Calculated properties

compound & space group & system & experimental value & method & remark & result \\
\hline
6H-Ba$_{3}$EuRu$_{2}$O$_{9}$ & - & at 300 K & - & DFT-r2SCAN & - & phonon thermal conductivity (κ$_{ph}$) 1.1 W m⁻¹ K⁻¹; phonon thermal conductivity of the isotopically pure crystal 1.2 W m⁻¹ K⁻¹; κ$_{lat}$ (grain size 100 nm) 1.1 W m⁻¹ K⁻¹; lattice thermal diffusivity 0.50 mm²/s; C$_{V}$ 2.31 MJ/(m³ K); C$_{v}$-weighted anharmonic phonon linewidth as % of frequency 4.2 \\
Ba$_{3}$(PSe$_{4}$)(PO$_{4}$) & P$\bar{1}$, No. 2 & at 300 K & - & DFT-r2SCAN & - & phonon thermal conductivity along the a axis 0.42 W m⁻¹ K⁻¹; lattice thermal conductivity along the b axis 0.51 W m⁻¹ K⁻¹; κ$_{L}$ along c 0.34 W m⁻¹ K⁻¹ \\
Rb$_{2}$TiSi$_{3}$O$_{9}$ & P6$_{3}$/m, No. 176 & at 600 K & - & DFT-r2SCAN & - & phonon thermal conductivity (κ$_{ph}$) 1.8 W m⁻¹ K⁻¹; phonon thermal conductivity of the isotopically pure crystal 1.8 W m⁻¹ K⁻¹; κ$_{lat}$ (grain size 100 nm) 1.7 W m⁻¹ K⁻¹; lattice thermal diffusivity 0.68 mm²/s; C$_{V}$ 2.65 MJ/(m³ K); C$_{v}$-weighted anharmonic phonon linewidth as % of frequency 5.2 \\
FeAs$_{3}$O$_{9}$ & Cc, No. 9 & at 300 K & - & r²SCAN+U & - & phonon thermal conductivity along the a axis 2.5 W m⁻¹ K⁻¹; lattice thermal conductivity along the b axis 2.3 W m⁻¹ K⁻¹; κ$_{L}$ along c 2.2 W m⁻¹ K⁻¹ \\
CdO & R3m, No. 160 & at 300 K & - & DFT-r2SCAN & - & phonon thermal conductivity (κ$_{ph}$) 11 W m⁻¹ K⁻¹; phonon thermal conductivity of the isotopically pure crystal 12 W m⁻¹ K⁻¹; κ$_{lat}$ (grain size 100 nm) 7.8 W m⁻¹ K⁻¹; lattice thermal diffusivity 5.2 mm²/s; C$_{V}$ 2.17 MJ/(m³ K); C$_{v}$-weighted anharmonic phonon linewidth as % of frequency 1.2 \\
ZnFeRhO4 & Imma & at 600 K & - & r²SCAN+U & - & phonon thermal conductivity (κ$_{ph}$) 11 W m⁻¹ K⁻¹; phonon thermal conductivity of the isotopically pure crystal 11 W m⁻¹ K⁻¹; κ$_{lat}$ (grain size 100 nm) 6.6 W m⁻¹ K⁻¹; lattice thermal diffusivity 3.1 mm²/s; C$_{V}$ 3.54 MJ/(m³ K); C$_{v}$-weighted anharmonic phonon linewidth as % of frequency 2.4 \\
AgIn(SeO$_{4}$)$_{2}$ & C2/m, No. 12 & at 300 K & - & DFT-r2SCAN & - & phonon thermal conductivity (κ$_{ph}$) 1.1 W m⁻¹ K⁻¹; phonon thermal conductivity of the isotopically pure crystal 1.1 W m⁻¹ K⁻¹; κ$_{lat}$ (grain size 100 nm) 1.0 W m⁻¹ K⁻¹; lattice thermal diffusivity 0.53 mm²/s; C$_{V}$ 2.13 MJ/(m³ K); C$_{v}$-weighted anharmonic phonon linewidth as % of frequency 6.1 \\
RbTbCdTe3 & Cmcm & at 300 K & - & r²SCAN+rVV10 & - & phonon thermal conductivity (κ$_{ph}$) 0.99 W m⁻¹ K⁻¹; phonon thermal conductivity of the isotopically pure crystal 0.99 W m⁻¹ K⁻¹; κ$_{lat}$ (grain size 100 nm) 0.80 W m⁻¹ K⁻¹; lattice thermal diffusivity 0.85 mm²/s; C$_{V}$ 1.16 MJ/(m³ K); C$_{v}$-weighted anharmonic phonon linewidth as % of frequency 2.4 \\
ZnTa$_{2}$O$_{6}$ & P321, No. 150 & at 600 K & - & DFT-r2SCAN & - & phonon thermal conductivity along the a axis 2.7 W m⁻¹ K⁻¹; lattice thermal conductivity along the b axis 2.7 W m⁻¹ K⁻¹; κ$_{L}$ along c 3.4 W m⁻¹ K⁻¹ \\
NiHfF$_{6}$ & R$\bar{3}$, No. 148 & at 300 K & - & r²SCAN+U & - & phonon thermal conductivity (κ$_{ph}$) 4.5 W m⁻¹ K⁻¹; phonon thermal conductivity of the isotopically pure crystal 4.5 W m⁻¹ K⁻¹; κ$_{lat}$ (grain size 100 nm) 3.7 W m⁻¹ K⁻¹; lattice thermal diffusivity 1.8 mm²/s; C$_{V}$ 2.46 MJ/(m³ K); C$_{v}$-weighted anharmonic phonon linewidth as % of frequency 3.3 \\
SrLaAlO4 & I4mm & at 600 K & - & DFT-r2SCAN & - & phonon thermal conductivity (κ$_{ph}$) 4.7 W m⁻¹ K⁻¹; phonon thermal conductivity of the isotopically pure crystal 4.7 W m⁻¹ K⁻¹; κ$_{lat}$ (grain size 100 nm) 3.6 W m⁻¹ K⁻¹; lattice thermal diffusivity 1.5 mm²/s; C$_{V}$ 3.06 MJ/(m³ K); C$_{v}$-weighted anharmonic phonon linewidth as % of frequency 5.1 \\
PdGeS$_{3}$ & C2/m, No. 12 & at 600 K & - & r²SCAN+rVV10 & - & phonon thermal conductivity (κ$_{ph}$) 7.2 W m⁻¹ K⁻¹; phonon thermal conductivity of the isotopically pure crystal 7.4 W m⁻¹ K⁻¹; κ$_{lat}$ (grain size 100 nm) 5.3 W m⁻¹ K⁻¹; lattice thermal diffusivity 3.9 mm²/s; C$_{V}$ 1.87 MJ/(m³ K); C$_{v}$-weighted anharmonic phonon linewidth as % of frequency 1.6 \\
Sr$_{3}$GaP$_{3}$ & Cmce, No. 64 & at 300 K & - & r²SCAN+rVV10 & - & phonon thermal conductivity (κ$_{ph}$) 2.6 W m⁻¹ K⁻¹; phonon thermal conductivity of the isotopically pure crystal 2.6 W m⁻¹ K⁻¹; κ$_{lat}$ (grain size 100 nm) 1.6 W m⁻¹ K⁻¹; lattice thermal diffusivity 1.8 mm²/s; C$_{V}$ 1.47 MJ/(m³ K); C$_{v}$-weighted anharmonic phonon linewidth as % of frequency 2.1 \\
CrPS4 & C2/m & at 600 K & - & r²SCAN+rVV10 & - & phonon thermal conductivity along the a axis 8.3 W m⁻¹ K⁻¹; lattice thermal conductivity along the b axis 5.5 W m⁻¹ K⁻¹; κ$_{L}$ along c 0.95 W m⁻¹ K⁻¹ \\
delafossite AgScO2 & R-3m & at 300 K & - & DFT-r2SCAN & - & phonon thermal conductivity along the a axis 21 W m⁻¹ K⁻¹; lattice thermal conductivity along the b axis 21 W m⁻¹ K⁻¹; κ$_{L}$ along c 30 W m⁻¹ K⁻¹ \\
LiYSiO$_{4}$ & P2$_{1}$/c, No. 14 & at 300 K & - & DFT-r2SCAN & - & phonon thermal conductivity along the a axis 8.0 W m⁻¹ K⁻¹; lattice thermal conductivity along the b axis 6.9 W m⁻¹ K⁻¹; κ$_{L}$ along c 5.9 W m⁻¹ K⁻¹ \\
ordered InSb$_{0.25}$As$_{0.75}$ & P$\bar{4}$3m, No. 215 & at 600 K & - & r²SCAN+rVV10 & - & phonon thermal conductivity (κ$_{ph}$) 5.8 W m⁻¹ K⁻¹; phonon thermal conductivity of the isotopically pure crystal 5.8 W m⁻¹ K⁻¹; κ$_{lat}$ (grain size 100 nm) 3.0 W m⁻¹ K⁻¹; lattice thermal diffusivity 4.2 mm²/s; C$_{V}$ 1.38 MJ/(m³ K); C$_{v}$-weighted anharmonic phonon linewidth as % of frequency 2.4 \\
La$_{3}$Sc$_{5}$O$_{12}$ & Ia$\bar{3}$d, No. 230 & at 300 K & - & DFT-r2SCAN & - & phonon thermal conductivity (κ$_{ph}$) 3.8 W m⁻¹ K⁻¹; phonon thermal conductivity of the isotopically pure crystal 3.8 W m⁻¹ K⁻¹; κ$_{lat}$ (grain size 100 nm) 2.4 W m⁻¹ K⁻¹; lattice thermal diffusivity 1.6 mm²/s; C$_{V}$ 2.32 MJ/(m³ K); C$_{v}$-weighted anharmonic phonon linewidth as % of frequency 2.4 \\
CuNi$_{2}$(PO$_{4}$)$_{2}$ & P2$_{1}$/c, No. 14 & at 600 K & - & r²SCAN+U & - & phonon thermal conductivity (κ$_{ph}$) 4.6 W m⁻¹ K⁻¹; phonon thermal conductivity of the isotopically pure crystal 4.6 W m⁻¹ K⁻¹; κ$_{lat}$ (grain size 100 nm) 3.5 W m⁻¹ K⁻¹; lattice thermal diffusivity 1.4 mm²/s; C$_{V}$ 3.32 MJ/(m³ K); C$_{v}$-weighted anharmonic phonon linewidth as % of frequency 3.2 \\
β-Si$_{3}$N$_{4}$ & - & at 300 K & thermal conductivity 69 W/(m K) (in the basal plane, 300 K), thermal conductivity 180 W/(m K) (along c, 300 K) & DFT-r2SCAN & - & phonon thermal conductivity along the a axis 140 W m⁻¹ K⁻¹; lattice thermal conductivity along the b axis 140 W m⁻¹ K⁻¹; κ$_{L}$ along c 330 W m⁻¹ K⁻¹ \\
Bi$_{3}$InSe$_{6}$ & R3m, No. 160 & at 300 K & - & r²SCAN+rVV10 & - & phonon thermal conductivity (κ$_{ph}$) 1.0 W m⁻¹ K⁻¹; phonon thermal conductivity of the isotopically pure crystal 1.0 W m⁻¹ K⁻¹; κ$_{lat}$ (grain size 100 nm) 0.81 W m⁻¹ K⁻¹; lattice thermal diffusivity 0.69 mm²/s; C$_{V}$ 1.44 MJ/(m³ K); C$_{v}$-weighted anharmonic phonon linewidth as % of frequency 5.4 \\
Co2Si-type Sr$_{2}$Ge & - & at 600 K & - & DFT-r2SCAN & - & phonon thermal conductivity (κ$_{ph}$) 0.71 W m⁻¹ K⁻¹; phonon thermal conductivity of the isotopically pure crystal 0.71 W m⁻¹ K⁻¹; κ$_{lat}$ (grain size 100 nm) 0.65 W m⁻¹ K⁻¹; lattice thermal diffusivity 0.58 mm²/s; C$_{V}$ 1.22 MJ/(m³ K); C$_{v}$-weighted anharmonic phonon linewidth as % of frequency 5.7 \\
CuMg$_{30}$AlO$_{32}$ & P4/mmm, No. 123 & at 600 K & - & DFT-r2SCAN & - & phonon thermal conductivity along the a axis 11 W m⁻¹ K⁻¹; lattice thermal conductivity along the b axis 11 W m⁻¹ K⁻¹; κ$_{L}$ along c 10 W m⁻¹ K⁻¹ \\
BaSb$_{2}$O$_{6}$ & P$\bar{3}$1m, No. 162 & at 300 K & - & DFT-r2SCAN & - & phonon thermal conductivity (κ$_{ph}$) 8.3 W m⁻¹ K⁻¹; phonon thermal conductivity of the isotopically pure crystal 8.4 W m⁻¹ K⁻¹; κ$_{lat}$ (grain size 100 nm) 6.1 W m⁻¹ K⁻¹; lattice thermal diffusivity 4.3 mm²/s; C$_{V}$ 1.96 MJ/(m³ K); C$_{v}$-weighted anharmonic phonon linewidth as % of frequency 0.93 \\
ordered Ba$_{0.5}$Sr$_{0.5}$As$_{2}$ & Pm, No. 6 & at 600 K & - & r²SCAN+rVV10 & metallic, and in good metals electrons carry most of the heat; the lattice part leaves out scattering by electrons, so may be too high & phonon thermal conductivity (κ$_{ph}$) 1.3 W m⁻¹ K⁻¹; phonon thermal conductivity of the isotopically pure crystal 1.3 W m⁻¹ K⁻¹; κ$_{lat}$ (grain size 100 nm) 1.1 W m⁻¹ K⁻¹; lattice thermal diffusivity 0.83 mm²/s; C$_{V}$ 1.52 MJ/(m³ K); C$_{v}$-weighted anharmonic phonon linewidth as % of frequency 4.3 \\
La$_{2}$O$_{2}$(O$_{2}$) & Immm, No. 71 & at 300 K & - & DFT-r2SCAN & - & phonon thermal conductivity along the a axis 11 W m⁻¹ K⁻¹; lattice thermal conductivity along the b axis 9.8 W m⁻¹ K⁻¹; κ$_{L}$ along c 5.2 W m⁻¹ K⁻¹ \\
SmMnO$_{3}$ & Pnma, No. 62 & at 600 K & - & r²SCAN+U & - & phonon thermal conductivity along the a axis 2.9 W m⁻¹ K⁻¹; lattice thermal conductivity along the b axis 4.0 W m⁻¹ K⁻¹; κ$_{L}$ along c 3.2 W m⁻¹ K⁻¹ \\
NiFeTeO6 & P42nm & at 600 K & - & r²SCAN+U & - & phonon thermal conductivity along the a axis 5.7 W m⁻¹ K⁻¹; lattice thermal conductivity along the b axis 5.7 W m⁻¹ K⁻¹; κ$_{L}$ along c 6.6 W m⁻¹ K⁻¹ \\
K$_{3}$ScP$_{2}$ & Ibam, No. 72 & at 300 K & - & r²SCAN+rVV10 & - & phonon thermal conductivity (κ$_{ph}$) 1.4 W m⁻¹ K⁻¹; phonon thermal conductivity of the isotopically pure crystal 1.4 W m⁻¹ K⁻¹; κ$_{lat}$ (grain size 100 nm) 1.1 W m⁻¹ K⁻¹; lattice thermal diffusivity 1.1 mm²/s; C$_{V}$ 1.25 MJ/(m³ K); C$_{v}$-weighted anharmonic phonon linewidth as % of frequency 3.4 \\
2H-CuFeO2 & P63/mmc & at 600 K & - & r²SCAN+U & - & phonon thermal conductivity along the a axis 7.3 W m⁻¹ K⁻¹; lattice thermal conductivity along the b axis 7.3 W m⁻¹ K⁻¹; κ$_{L}$ along c 15 W m⁻¹ K⁻¹ \\
MgB$_{2}$O$_{4}$ & C2/c, No. 15 & at 600 K & - & DFT-r2SCAN & - & phonon thermal conductivity along the a axis 7.6 W m⁻¹ K⁻¹; lattice thermal conductivity along the b axis 9.9 W m⁻¹ K⁻¹; κ$_{L}$ along c 15 W m⁻¹ K⁻¹ \\
Cs4USe5 & I4 & at 300 K & - & r²SCAN+rVV10 & - & phonon thermal conductivity along the a axis 0.49 W m⁻¹ K⁻¹; lattice thermal conductivity along the b axis 0.49 W m⁻¹ K⁻¹; κ$_{L}$ along c 0.69 W m⁻¹ K⁻¹ \\